First-principles data

At the r2SCAN level, tetragonal AuBeCuSe$_{4}$Si (space group No. 82) shows a m$_{e}$* of 0.13 m₀. At the WC level, orthorhombic Mo$_{4}$NbSi (space group No. 38) (+2% [001] uniaxial strain) shows a theoretical bandgap of 0.0 eV. At the PBEsol level, Be2AgGaSe4 (space group I-42m) shows a formation energy of -0.6 eV/atom. At the LDA level, Sr3Mg2As4 (space group C2/m) (remark: doubtful: it includes the strain energy of another functional's geometry) shows a formation energy of -1.0 eV/atom. At the Stillinger-Weber (force field) level, CdHgZn4S6 (space group P3m1) (remark: without LO-TO splitting) shows an ω$_{max}$(Γ) of 458 cm⁻¹. According to LDA, cubic HgTl (space group No. 221) has a V/N of 25 Å3/atom. As measured, it has a volume of 25.64 Å³/atom (diffraction). According to r2SCAN, monoclinic Cl$_{2}$La$_{2}$O$_{6}$SSe (space group No. 6) has a V/N of 23 Å3/atom. According to HSE12s+SOC, tetragonal GaGePt$_{4}$ (space group No. 123) has a theoretical bandgap of 0.0 eV. At the PBEsol+DMFT level, Ba2CoIr3Cu2 (space group Pm) shows a largest persistent d-electron local moment in the paramagnet of 1.298 μB, an instantaneous d-shell moment (maximum over sites) of 1.738 μB and a QP mass enhancement of 2.808. At the HSEsol level, cubic FeO$_{6}$Sr$_{2}$Y (space group No. 225) (remark: not the ground state) shows a wavenumber of the lowest-lying optical phonon at the Brillouin zone centre (negative if imaginary) of -126.0 cm⁻¹. At the HSE06 level, monoclinic Hg$_{3}$Mg$_{2}$Se$_{3}$Te$_{3}$Zn (space group No. 8) shows a wavenumber of the lowest-lying optical phonon at the Brillouin zone centre (negative if imaginary) of 29.30 cm⁻¹. At the HSE06 level, monoclinic Cd$_{3}$Se$_{3}$TeZn (space group No. 6) (-0.8% equibiaxial strain in (010)) shows a V/N of 29 Å3/atom. According to HSE03, orthorhombic AgCuMo$_{5}$Ti (space group No. 25) has an electronic density of states near the Fermi level (within about 0.2 eV) of 0.905 states/eV per atom. At the SevenNet-0+D3(BJ) (machine-learned potential) level, monoclinic Mg$_{4}$O$_{6}$SnZn (space group No. 12) shows a formation energy of -2.2 eV/atom. According to SevenNet-l3i5 (machine-learned potential), tetragonal Ru$_{3}$Ta$_{4}$W (space group No. 139) has a V/N of 16 Å3/atom. According to rigid-ion Morse (force field), monoclinic ordered Mg$_{0.6}$Zn$_{0.4}$O (space group No. 12) (+1.5% equibiaxial strain in (010)) (remark: without LO-TO splitting) has an ω$_{max}$(Γ) of 645 cm⁻¹. At the LDA level, tetragonal Cu$_{2}$HgPbS$_{4}$ (space group No. 121) (at a pressure of 2 GPa) shows an electronic density of states near the Fermi level (within about 0.2 eV) of 0.254 states/eV per atom. At the PET-OMat-S (machine-learned potential) level, Sn7S2Se2Te3 (space group R-3m) shows a K$_{0}$ of 46 GPa. At the Tersoff (force field) level, tetragonal GeSi$_{2}$ (space group No. 141) (at a pressure of 1.5 GPa) shows a V/N of 21 Å3/atom. At the rev-vdW-DF2 level, tetragonal BaGa$_{3}$In (space group No. 119) shows a V/N of 24 Å3/atom. According to PET-OMat-S (machine-learned potential), trigonal GaY$_{3}$Zn$_{2}$ (space group No. 164) has a V/N of 23 Å3/atom. At the r2SCAN level, tetragonal CdNa$_{2}$SnTe$_{4}$ (space group No. 82) shows a formation energy of -0.6 eV/atom. At the SG4 level, cubic AgBr$_{3}$INa$_{3}$ (space group No. 221) shows a VRH shear modulus G of 11.13 GPa, a modulus of elasticity (Hill average) of 28.98 GPa, a second-order elastic constant C$_{11}$ of 47.63 GPa, a second-order elastic constant C$_{12}$ of 12.72 GPa, a second-order elastic constant C$_{44}$ of 8.17 GPa and a maximum zone-centre phonon frequency ω$_{max}$ of the modelled cell of 201.4 cm⁻¹. At the AM05 level, monoclinic Cd$_{6}$S$_{3}$SeTe$_{2}$ (space group No. 5) shows a theoretical bandgap of 0.5 eV.